DFT results

Crystal	Symmetry	Case	Method	Remark	Result	measured
ZrPtSe3Te	P3m1	S substituting for Te, 1 in 4	r2SCAN+D3(BJ)	-	density of states within about 0.4 eV of the Fermi level 0.165 states/eV per atom	-
hexagonal InGaSe2	No. 186	two-dimensional structure, 3 layers	LDA+SOC	doubtful	electron affinity 5.27 eV	-
rhombohedral Sr3VMnO8	No. 160	neutral Sr vacancy (Vac_Sr) (site 1 of 3), 26-atom cell	DFT-PBEsol	-	mean outward shift of the defect site's first shell of neighbours 0.054 Å; largest shift of a host atom 0.273 Å	-
SiGe	C2/m	(001) surface, 20.1 Å film, hydrogen-capped	DFT-r2SCAN	doubtful: it includes the strain energy of another functional's geometry	surface energy relative to the bulk and H2 molecules 0.376 J/m²	-
hexagonal YRu3AlSi	No. 187	neutral antisite Ru on the Al sublattice (Ru_Al), 36-atom cell, from the pure elements	DFT-r2SCAN	-	formation energy 2.21 eV	-
rhombohedral germanium selenide	-	two-dimensional structure, 3 layers	rev-vdW-DF2	doubtful	electron affinity 5.33 eV	GeSe (Pnma): electron affinity = 4.27 eV (ionisation energy less the band gap)
tetragonal Au8PbGe3	No. 115	-	SevenNet-l3i5 (machine-learned potential)	-	volume 21.2 Å³/atom	-
KSnAs	-	film with its surfaces parallel to the (10-10) planes, about 7 Å thick, with Sb for the outermost As	DFT-PBEsol	-	mean distance to the nearest neighbour 2.909 Å; height between the outermost atoms 6.575 Å; distance from a replaced site to the nearest atom of the rest of the film 2.830 Å	-
rhombohedral Zr2CSe	No. 166	neutral N interstitial (N_i), 28-atom cell, from the pure elements	DFT-PBEsol	-	formation energy 0.54 eV	-
monoclinic Ni3Sn2Sb2	No. 12	-	DFT-PBEsol	-	formation energy -0.26 eV/atom	-
rhombohedral AlIn3S6	No. 146	Pb substitutional on Al (Pb_Al), 1 in 4	DFT-r2SCAN	-	theoretical widest gap near the Fermi level 0.625 eV; theoretical gap between filled and empty levels 0.000 eV	-
monoclinic In3AlN4	No. 8	-	DFT-PBEsol	-	theoretical band gap 0.41 eV	-
(010)-oriented orthorhombic Fe2SiP surface	No. 26	11.8 Å film	DFT-PBEsol	doubtful	surface energy 3.53 J/m2	-
tetragonal CdHgS2	No. 115	neutral Hg vacancy (V_Hg), 32-atom cell, from the pure elements	DFT-PBE	doubtful: it includes the strain energy of another functional's geometry	formation energy 2.52 eV	-
monoclinic SnPtSe4	No. 12	-	PBE+D3(BJ)	-	lattice constant a 12.70 Å; lattice constant b 3.810 Å; lattice constant c 6.576 Å; density 7.646 g/cm³; mean distance to the nearest neighbour 2.564 Å; β of the conventional cell 120.7 °	-
BaSn3	P63/mmc	-	DFT-PBEsol	-	lattice constant a 7.217 Å; lattice constant c 5.388 Å	a = 7.228, c = 5.469 Å (hexagonal Ni3Sn type, single crystal, 120 K, single-crystal X-ray diffraction)
(11-20)-oriented wurtzite aluminum arsenide surface	No. 186	12.0 Å film	WC	-	electron affinity 3.78 eV	AlAs (F-43m): electron affinity = 3.5 eV (300 K)
(11-20)-oriented rhombohedral lithium aluminum disulfide surface	No. 160	9.5 Å film	DFT-PBE	-	surface energy 0.31 J/m2	-
(101)-oriented β-tin surface	No. 141	14.2 Å film	DFT-PBE	-	work function 3.94 eV	Sn (β (white), I41/amd): work function = 4.42 eV (photoelectric)
BiSbS3	Cm	sheet, 1 layer	PBE+D3(BJ)	-	ionization energy 6.18 eV	-
rhombohedral ScSbSe2Te	No. 160	-	MACE-MPA-0+D3(BJ) (machine-learned potential)	-	lowest optical phonon at the zone centre (negative if imaginary) 58.56 cm⁻¹	-
C11b molybdenum digermanide	-	W substitutional on Mo (W_Mo), under +1% of biaxial strain in the (001) plane, 1 in 9	optB88-vdW	doubtful: it includes the strain energy of another functional's geometry	substitution energy 0.62 eV	-
ZnO	-	(10-10) film, about 11 Å thick, with Mg for the outermost Zn	DFT-PBE	-	electron affinity 3.91 eV	-
Ge3Si3N8	P-6	C substituting for N (next to 3 Ge), 1 in 16	DFT (LDA)	-	net spin moment of the cell 0.994 μB; largest spin moment on one atom 0.730 μB	-